{"formula": "chalcopyrite GaCuS2", "sg": "I-42d", "xc": "vdW-DF2", "rigidity modulus μ of the isotropic aggregate [GPa]": 30.7, "tensile modulus (isotropic) [GPa]": 78.5, "ν_iso": 0.279, "elastic stiffness c11 [GPa]": 84.3, "elastic stiffness c12 [GPa]": 45.7, "elastic stiffness c13 [GPa]": 46.6}
{"formula": "In2Ba2Se5", "sg": "Pbca", "case": "geometry from r2SCAN plus rVV10 nonlocal correlation", "xc": "G0W0@r2SCAN, plus r2SCAN's shift by spin-orbit coupling", "calculated Eg^dir [eV]": 2.76}
{"formula": "alpha-quartz-type GaAsO4", "sg": "P3_121", "xc": "HSE06+D3, Reuss's bound, as under hydrostatic pressure", "B0 [GPa]": 37}
{"formula": "FeGeO6H6", "sg": "P1", "experiment": "FeGeO6H6 (tetragonal stottite, P42/n): bulk modulus = 78.4 GPa (single crystal, 300 K, high-pressure single-crystal X-ray diffraction)", "xc": "r2SCAN0", "B0 [GPa]": 86}
{"formula": "CsCdAuS2", "sg": "Cmme", "xc": "revPBE+D3", "calculated Eg^dir [eV]": 2.42}
{"formula": "Co3Nb", "sg": "P6_3mc", "xc": "DFT (LDA)", "Nb spin moment [μB]": 0.10, "Co spin moment [μB]": 1.10}
{"formula": "tetragonal zircon VBiO4", "sg": "I4_1/amd", "experiment": "VBiO4 (C2/c): bulk modulus = 150 GPa", "xc": "revPBE", "B0 [GPa]": 98}
{"formula": "gamma-CuI", "sg": "F-43m", "case": "geometry from r2SCAN plus rVV10 nonlocal correlation", "experiment": "band gap = 3.1 eV (zincblende)", "xc": "r2SCAN0", "calculated Eg^dir [eV]": 3.72}